Within DFT (PBEsol), Re6IrPd (space group P-6m2, No. 187) is found to have an E_form of -0.16 eV/atom.
NbSbO5 (space group Cc, No. 9) ((001) biaxial strain, ε = -2.4%) was studied in HSE06@PBE, where its computed band-gap energy equals 3.97 eV.
Within DFT (PBEsol), CuAgTa2O6 (space group R32, No. 155) is found to have a density ρ of 9.143 g/cm³, a mean nearest-neighbour (NN) spacing of 2.024 Å, a lattice parameter a of 5.308 Å, a c of 14.05 Å and an average Cu-site bond length (6 nearest neighbors) of 2.431 Å.
Sn2Ge2Se3Te3 (space group Cm) was studied in PET-OMat-S (machine-learned potential), where its E_form equals -0.19 eV/atom.
GaInN2 (space group Pm) was studied in PET-OMat-S (machine-learned potential), where its volume equals 11.7 Å³ per atom.
HfPd4AuZn2 (space group R-3m, No. 166) was studied in PET-MAD-S 1.6 (machine-learned potential) (remark: without LO-TO splitting), where its highest phonon wavenumber at q = 0 (without LO–TO splitting) equals 162 cm⁻¹.
Ga3P2As (space group P3m1, No. 156) was studied in hybrid DFT (HSE06), where its computed band-gap energy equals 2.08 eV.
Within hybrid DFT (HSE06), wurtzite CdTe (space group P63mc) is found to have a computed smallest valence-to-conduction band gap at the same k-point of 1.303 eV. Measurements on CdTe (P63mc) find a band gap of 1.47 eV (film, UV-Vis absorption).
ordered Ga0.5Al1.5O3 (space group R3, No. 146) was studied in DFT (PBEsol), where its εs equals 11.3.
Within hybrid DFT (HSE06), Na3H6TaO7 (space group R3, No. 146) ((0001) biaxial strain, ε = +1.6%) is found to have a computed band-gap energy of 5.87 eV.
Within DFT (PBE), ordered Sn0.5Si0.5O2 (space group P21, No. 4) (remark: doubtful) is found to have a reciprocal of the direction-averaged inverse hole effective mass of 4.521 m0.
magnesium niobate (MgNb2O6) (space group P21/c, No. 14) was studied in SevenNet-0+D3(BJ) (machine-learned potential) (remark: without LO-TO splitting), where its highest phonon wavenumber at q = 0 (without LO–TO splitting) equals 848 cm⁻¹. In experiments on MgNb2O6 (Pbcn), the highest zone-centre phonon is 906.8 cm⁻¹ (powder, doped, Raman).
ordered WSe0.5Te1.5 (space group P3m1, No. 156) was studied in PBE+D3(BJ), where its lattice parameter a equals 3.443 Å, its c equals 13.50 Å, its density ρ equals 9.938 g/cm³, its mean nearest-neighbour (NN) spacing equals 2.664 Å, its shortest W–neighbor distance in the first coordination shell equals 2.558 Å and its maximum distance from W to its first-shell neighbors equals 2.723 Å.
Within DFT (r2SCAN), ThCu2 (space group P6/mmm, No. 191) is found to have an E_form of -0.19 eV/atom.
Within MS2, Ti2VTa2C5 (space group R-3m, No. 166) (+3% biaxial strain in (0001), no Poisson relaxation) is found to have a computed band-gap energy of 0.00 eV.
Within DFT (r2SCAN), cubic Laves phase Be2Ta (at p = 6 GPa) is found to have a lattice parameter a of 6.437 Å, a density ρ of 9.908 g/cm³, a mean nearest-neighbour (NN) spacing of 2.407 Å, a shortest Be–neighbor distance in the first coordination shell of 2.276 Å, a maximum distance from Be to its first-shell neighbors of 2.276 Å and a ΔV/V of -3.218 %. Measurements on Be2Ta (Fd-3m) at ambient pressure find a density of 9.79 g/cm³ (powder, pycnometry). Measurements on Be2Ta (MgCu2 type, Fd-3m) at ambient pressure find a = 6.51 Å.
Within DFT (PBEsol), CrTiNbN3 (space group P3m1, No. 156) ((11-20) biaxial strain, ε = +2%) is found to have an ε⊥ (normal to the (11-20) plane) of -1.387 %.
Within PET-OMat-S+D3(BJ) (machine-learned potential), WMoO4 (space group P-6m2) (-1% biaxial strain in the (0001) plane) (remark: without LO-TO splitting) is found to have a highest phonon wavenumber at q = 0 (without LO–TO splitting) of 733 cm⁻¹.
magnesium germanium nitride (MgGeN2) (space group P3m1, No. 156) was studied in MACE-MPA-0+D3(BJ) (machine-learned potential), where its E_form equals -0.55 eV/atom.
Within DFT (PBE), 4H-silicon carbide (remark: without LO-TO splitting) is found to have a highest phonon wavenumber at q = 0 (without LO–TO splitting) of 898 cm⁻¹. In the lab, SiC (3C (zinc blende), F-43m) shows a highest zone-centre phonon of 797.5 cm⁻¹ (292 K, FTIR reflectance).
NaLi3H4 (space group Pmmm) was studied in DFT (PBEsol), where its computed smallest valence-to-conduction band gap at the same k-point equals 3.280 eV.
Within SCAN, Ba2ZrPbO6 (space group P4/mmm) (remark: doubtful: it includes the strain energy of another functional's geometry) is found to have an E_form of -2.80 eV/atom.
WMoIrO9 (space group P4mm, No. 99) (at p = 6 GPa) was studied in DFT (PBEsol), where its lattice parameter a equals 3.740 Å, its c equals 11.22 Å, its density ρ equals 6.518 g/cm³, its mean nearest-neighbour (NN) spacing equals 1.868 Å, its shortest O–neighbor distance in the first coordination shell equals 1.861 Å and its maximum distance from O to its first-shell neighbors equals 1.880 Å.
Within r2SCAN+rVV10, a sheet of WSe2 (+1% biaxial strain in its plane) is found to have an E_vac − E_VBM of 5.39 eV.